Calculated properties

ordered CoSe1.25S0.75 (R3, no. 146) / SevenNet-0 (machine-learned potential) / atomic volume 15.6 Å3/atom
ZrHfLaKO6 (Cm, no. 8) / r2SCAN-L / atomic volume 18.8 Å3/atom
Ga2Al2NPAs2 (C2, no. 5) / mBEEF / atomic volume 18.6 Å3/atom
ordered LaRu2Al0.5In1.5B (I4mm, no. 107) / r²SCAN / atomic volume 18.3 Å3/atom
Pd2B (Pnnm, no. 58) / BEEF-vdW / atomic volume 13.1 Å3/atom [lab value: volume 12.47 Å³/atom (diffraction)]
Ni7HfAs2 (I4/mmm, no. 139) / PBEsol / atomic volume 12.8 Å3/atom
Co3Re2CuSi3 (Amm2, no. 38) / MACE-MPA-0 (machine-learned potential) (remark: doubtful: it relaxed to a cell whose proportions differ from the given one's by over 8%) / atomic volume 11.9 Å3/atom
Ag4MoWO8 (F-43m) / HSE06 / atomic volume 14.9 Å3/atom
AuBaO2 (C2/m, no. 12) / PBEsol / atomic volume 17.6 Å3/atom
InZnScY (P4_2/mmc, no. 131) / LDA / atomic volume 21.1 Å3/atom
BiYO4 (P2/c, no. 13) / PBEsol / atomic volume 13.0 Å3/atom
Ti2Hf2P5 (C2/m, no. 12) / MS-B86bl / atomic volume 18.2 Å3/atom
NaScTi2O6 (R3) / PBEsol / atomic volume 10.8 Å3/atom
Cu2Ni2Zn4SiGe (P2/m) / MACE-MPA-0 (machine-learned potential) / atomic volume 14.2 Å3/atom
Cu3AsSe4 (Pmm2, no. 25) / PBEsol / atomic volume 21.2 Å3/atom
Ba2H3I (P-3m1, no. 164) / r²SCAN / atomic volume 23.7 Å3/atom
W2MoGe3Si3 (I4mm) / PET-OMAD-S (machine-learned potential) / atomic volume 14.1 Å3/atom
Al5InSb6 (Pm, no. 6) / r²SCAN / atomic volume 30.4 Å3/atom
Ni3Pt2Co2 (R3m, no. 160) / SevenNet-l3i5 (machine-learned potential) / atomic volume 12.7 Å3/atom
SnSc2MgO6 (P-3m1, no. 164) / rigid-ion Morse (force field) / atomic volume 12.6 Å3/atom
CuMn2As2O8 (P-1, no. 2) / PBEsol / atomic volume 12.5 Å3/atom
CaSrGeO4 (Cmcm, no. 63) / MACE-MPA-0 (machine-learned potential) / atomic volume 12.8 Å3/atom
ZrCo2Ge2 (Fmmm, no. 69) / r²SCAN / atomic volume 14.4 Å3/atom
CdMg2S2Se (Cmc2_1, no. 36) / MACE-MPA-0+D3(BJ) (machine-learned potential) / atomic volume 24.5 Å3/atom